Computed values

orthorhombic Er2RhSi3(011) surface in Fddd, #70 by DFT (r2SCAN) => work function Φ 3.77 eV
monoclinic GdBi7In8S24 in Cm, #8 by HSEsol => crystallographic density D_x 5.54 g/cm³, energy relative to competing phases 31 meV atom⁻¹
cubic PdPbBi in F-43m, #216 by DFT (r2SCAN) => atomic volume 26.0 A^3/atom
tetragonal Na2NiCuAl4Si2 in I4/mmm, #139 by DFT (r2SCAN) => bulk modulus K 57 GPa
wurtzite MgTe by HSE06+D3 => theoretical E_g 3.57 eV [observed: band gap = 3.49 eV (β, wurtzite, direct)]
cubic Li3AcN2 in Ia-3, #206 by DFT (r2SCAN) => crystallographic density D_x 5.43 g/cm³, energy relative to competing phases 12 meV atom⁻¹, cohesion energy 3.69 eV per atom
rhombohedral GaSiS in R-3m, #166 by hybrid DFT (HSE06) => theoretical E_g 1.85 eV
monoclinic CoHPO3·H2O in Pc, #7 by r2SCAN+U+rVV10 => atomic volume 10.8 A^3/atom [observed: CoPH3O4 (Pca21): volume = 10.02 Å³/atom (diffraction)]
orthorhombic GdNiSn2 in Pnma, #62 by DFT (r2SCAN) => atomic volume 21.9 A^3/atom
hexagonal Zr2Mn3Si in P63/mmc, #194 by DFT (r2SCAN) => modulus of rigidity 84 GPa, E-modulus 190 GPa
trigonal HfAl4C4 in P-3m1, #164 by DFT (r2SCAN) => modulus of rigidity 134 GPa, E-modulus 324 GPa
Sn(AsO4)(OH)·H2O in P-1 by DFT (r2SCAN) => heat of formation -1.34 eV per atom
rhombohedral Ho3Pt2(3-1-21) surface in R-3, #148 by DFT (r2SCAN) => surface energy per unit area 1.13 J/m^2
hexagonal Li3N in P63/m, #176 by hybrid DFT (HSE06) => net spin moment 0.00 μ_B/atom
hexagonal CsSb4O6Cl in P6/mmm, #191 by hybrid DFT (HSE06) => theoretical E_g 4.05 eV
Pt2CuZn in P4/mmm by DFT (r2SCAN) => theoretical E_g 0.00 eV
orthorhombic Pb2InTe2I in Cmcm, #63 by r2SCAN+rVV10 => net spin moment 0.00 μ_B/atom
monoclinic AgCuSiSe3(010) surface in Cc, #9 by DFT (r2SCAN) => surface energy per unit area 0.34 J/m^2
ε-InSe in P-6m2 by rev-vdW-DF2 => crystallographic density D_x 5.39 g/cm³, energy relative to competing phases -19 meV atom⁻¹ [observed: InSe (phase not stated): density = 5.55 g/cm³]
trigonal Ba2SrNiNb2O9 in P-3m1, #164 by DFT (r2SCAN) => heat of formation -2.96 eV per atom
Si3B2N6 in I-43m by DD-r2SCANH => theoretical E_g 6.38 eV
TlAg12Ga5B6O24 in C2 by r2SCANh => theoretical E_g 1.42 eV
Sr6Cr2Ge3MoO18 in P-3m1 by DFT (r2SCAN) => crystallographic density D_x 5.97 g/cm³, energy relative to competing phases 40 meV atom⁻¹, cohesion energy 5.49 eV per atom
orthorhombic Pt3Si by DFT (PBEsol) => crystallographic density D_x 17.45 g/cm³, energy relative to competing phases 35 meV atom⁻¹, DOS at E_F 0.18 per eV per atom [observed: density = 17.19 g/cm³ (β, CFe3 type)]